We ran DFT (r2SCAN) on rhombohedral Fe7 Pt6 in R-3m and found that its volume per atom is 13.5 A^3/atom.

We ran DFT (r2SCAN) on Ti6AuZn5 in Cmmm and found that its volume per atom is 15.6 A^3/atom.

When Mn5O8 in C2/m is calculated with r2SCAN+U, the volume per atom is 10.5 A^3/atom. When it is measured, the volume is 10.42 Å³/atom (diffraction).

We ran DFT (r2SCAN) on hexagonal C2 S1 Sb1 Y4 in P-6m2 and found that its volume per atom is 20.7 A^3/atom.

When triclinic Rb1 S3 Si1 in P-1 is calculated with r2SCAN+rVV10, the volume per atom is 25.2 A^3/atom.

When orthorhombic Mo3 Ti3 V2 in Immm is calculated with DFT (r2SCAN), the volume per atom is 15.3 A^3/atom.

When rhombohedral Co1 Na4 O8 Tl3 in R-3m is calculated with DFT (r2SCAN), the volume per atom is 12.4 A^3/atom.

We ran r2SCAN+rVV10 on triclinic C₁₆H₁₃N₃S in P-1 and found that its volume per atom is 9.8 A^3/atom.

When orthorhombic Ba1 Cu2 Ga1 in Pmmn is calculated with DFT (r2SCAN), the volume per atom is 22.4 A^3/atom.

When orthorhombic Ag1 Ga1 In1 Zr1 in Pmmm is calculated with DFT (r2SCAN), the volume per atom is 19.2 A^3/atom.

When Tl2PbPo2 in R-3m is calculated with r2SCAN+rVV10, the volume per atom is 35.8 A^3/atom.

We ran r2SCAN+U on trigonal F9 Ni1 Pb2 Rb3 in P-3m1 and found that its volume per atom is 18.6 A^3/atom.

We ran DFT (r2SCAN) on Ni4SiB in Pnma and found that its volume per atom is 9.7 A^3/atom.

When monoclinic Br3 Cl3 Tl1 W1 in Cm is calculated with r2SCAN+U+rVV10, the volume per atom is 31.1 A^3/atom.

We ran DFT (r2SCAN) on orthorhombic Ag1 Pt1 Y1 in Cmcm and found that its volume per atom is 20.4 A^3/atom.

We ran DFT (r2SCAN) on rhombohedral Cs2 O6 Pb1 Te2 in R-3m and found that its volume per atom is 22.2 A^3/atom.

When trigonal F6 In1 V1 in P-31c is calculated with r2SCAN+U, the volume per atom is 13.1 A^3/atom.

We ran DFT (r2SCAN) on tetragonal Al1 Au3 Ge4 Sr2 in P-4m2 and found that its volume per atom is 21.2 A^3/atom.

When orthorhombic Co3 Pt1 in Pmm2 is calculated with DFT (r2SCAN), the volume per atom is 12.1 A^3/atom.

We ran r2SCAN+rVV10 on triclinic C₁₃H₁₄Cl₂N₂O₂RuS in P-1 and found that its volume per atom is 11.1 A^3/atom.

When rhombohedral Al2 Cu3 in R-3m is calculated with DFT (r2SCAN), the volume per atom is 12.6 A^3/atom.

We ran DFT (r2SCAN) on orthorhombic Ir1 Rh1 Ru1 Ti1 in Pmmm and found that its volume per atom is 14.1 A^3/atom.

When monoclinic Ce1 P6 Sr3 Th2 in C2/m is calculated with r2SCAN+rVV10, the volume per atom is 27.1 A^3/atom.

We ran DFT (r2SCAN) on triclinic Ca1 Fe2 Ge4 La1 in P1 and found that its volume per atom is 19.8 A^3/atom.